Simulation summary

## trigonal Co₇Ni₂Cu [P3m1, #156]
r2SCAN+rVV10 results
E_f: 0.01 eV/atom

## Er2O2Se [P-3m1]
PBEsol results
unit-cell parameter a: 3.742 Å
length of lattice vector c: 6.813 Å
ρ_calc: 8.954 g/cm^3
average nearest-neighbor distance: 2.372 Å
minimum nearest-neighbour distance: 2.229 Å
experiment: a = 3.792 Å (single crystal, 100 K, single-crystal X-ray diffraction)

## hexagonal Ta₃AlC₂ [P6₃/mmc, #194], phosphorus on the carbon site, 1 in 16
r2SCAN results
unit-cell parameter a: 3.111 Å
length of lattice vector c: 19.25 Å
mean dopant-site bond length (CN = 6): 2.357 Å
change in average atomic volume: 1.801 %

## trigonal Sc₂CF₂ [P-3m1, #164]
vdW-DF3-opt1 results
effective mass of electrons: 0.59 m₀

## W3Si5C8 [Pm], Ge substituting for C (site 7 of 8), 1 in 16
HSE06 results
ΔE_sub: 1.55 eV

## rhombohedral Ga₂AlAs₃ [R3, #146], neutral arsenic monovacancy (site 3 of 4), 48-atom cell
HSE06 results
remark: doubtful
theoretical largest E_g near the Fermi energy: 1.287 eV
total spin magnetic moment of the cell: 0.250 μ_B
largest local spin magnetic moment μ_spin: 0.022 μ_B

## trigonal Mg₂Zn₆S₇Se [P3m1, #156], indium on the zinc site (site 3 of 6), 1 in 18
r2SCAN+D3(BJ)-ATM results
remark: doubtful: the moment doesn't fit the electron count, so bands are partly filled on this k-mesh
total spin magnetic moment of the cell: 0.875 μ_B
largest local spin magnetic moment μ_spin: 0.207 μ_B

## MgAg2GeTe4 [I-42m]
PBEsol results
theoretical band gap E_g: 0.00 eV